## 4H-silicon carbide, biaxial ε$_∥$ = -1.6%, (0001) plane
PBE results
calculated minimum direct band gap: 3.270 eV
observed: unstrained SiC (3C, F-43m): smallest direct gap = 6.0 eV (298 K)

## Pb$_2$SSe (space group Pmm2, #25)
PBEsol0 results
calculated minimum direct band gap: 1.481 eV
observed: PbS0.5Se0.5 (alloy, Fm-3m): band gap = 0.33 eV (300 K)